First-principles data

crystal & space group & system & theory & remark & result & measured \\
\hline
ceria (CeO2) & - & - & HSEsol & - & calculated E_gap 3.58 eV & band gap = 3.2 eV (fluorite, single crystal, UV-visible absorption) \\
Sr2Rh5Zn5 & Pmmm & B(i) (q = 0), simulation box of 24 atoms & hybrid DFT (HSE06) & - & electronic density of states near the Fermi level (within about 0.4 eV) 0.340 states/eV per atom & - \\
AlB3P3As & Pm & v(As) (q = 0), simulation box of 32 atoms & DFT (LDA) & doubtful: the moment doesn't fit the electron count, so bands are partly filled on this k-mesh & net spin magnetization integrated over the cell 0.848 μB; largest on-site spin moment 0.088 μB & - \\
Sr3Co2O4Cl2(101) & I4/mmm & thickness t = 3.8 Å & DFT-PBEsol & - & E_surf 0.83 J m⁻² & - \\
Nb2Mo3 & R-3m & - & hybrid DFT (HSE06) & doubtful: it includes the strain energy of another functional's geometry & formation energy from the elements -0.13 eV per atom & - \\
Mg2Cu & Fddd & - & DFT (r2SCAN) & - & electronic density of states near the Fermi level (within about 0.4 eV) 0.302 states/eV per atom & - \\
AgCoCl3 & - & neutral Co vacancy in a sheet, 20-atom cell & DFT (r2SCAN) & not the ground state & thickness excluding van der Waals radii 7.719 Å; average outward displacement of the defect's nearest neighbors 0.098 Å; maximum displacement of a host atom from its unrelaxed position 0.523 Å & - \\
Sr2Ti2Sb2OF2 & I4/mmm & Sn(Sb), 1 out of 8 & rev-vdW-DF2 & doubtful: it includes the strain energy of another functional's geometry & substitutional energy 0.85 eV & - \\